H4ScNF4 (No. 140) by r2SCAN+D3(BJ) (remark: doubtful) → volume 9.9 Å³ per atom; vs experiment: H4ScNF4 (Pnma): volume = 10.73 Å³/atom (93 K, diffraction)
GaInCl2Br2 (No. 12) by rev-vdW-DF2 → shortest distance from In to its first shell of neighbours 3.207 Å, longest distance from In to its first shell of neighbours 3.712 Å
Pb3PSb (No. 25) by r2SCAN → density of states within about 0.2 eV of the Fermi level 0.283 states/eV per atom
Ta2LiKO6 (No. 146) by SevenNet-l3i5 (machine-learned potential) → volume 12.9 Å³ per atom
Cd3Y2In3 (P-6m2) by PW91 → density of states within about 0.2 eV of the Fermi level 0.555 states/eV per atom
SnSi2 (No. 225) by PET-MAD-S 1.6 (machine-learned potential) → energy relative to the P3m1 structure 735.6 meV/atom
NiFeP (No. 189) by PBE → volume 11.0 Å³ per atom
VReS2Se2 (No. 156), under 1.5 GPa pressure by PBE+D3(BJ) → lattice constant a 3.176 Å, lattice constant c 11.70 Å, density 7.463 g/cm³, mean distance to the nearest neighbour 2.399 Å, mean distance from the Re site to its 6 nearest neighbours 2.458 Å
Ni3Mg2P (No. 166), +0.5% strain applied along the [0001] axis by PBE → density of states within about 0.2 eV of the Fermi level 0.526 states/eV per atom, energy relative to the unstrained cell 0.212 meV/atom, uniaxial stress, positive in tension 1.144 GPa
NbAsF (No. 65) by PBEsol → volume 16.7 Å³ per atom
α-NaOH by AM05 → bulk modulus 23 GPa
AlGaScN3 (No. 156) by PBEsol (remark: doubtful) → mean electronic relative permittivity 6.039
MoW3O12 (No. 75), (001) in-plane biaxial strain of -3% by PBE → volume 13.7 Å³ per atom
Ge2SSe (No. 31), (010) in-plane biaxial strain of +1.6% by rev-vdW-DF2 (remark: doubtful) → electron effective mass 0.28 electron masses
ReSSe (No. 160) by LDA (VWN) → density of states within about 0.2 eV of the Fermi level 0.697 states/eV per atom, mean Fermi velocity 3.511 10⁵ m/s
Sb3N5 (Cmcm) by PBEsol → electron effective mass 0.10 electron masses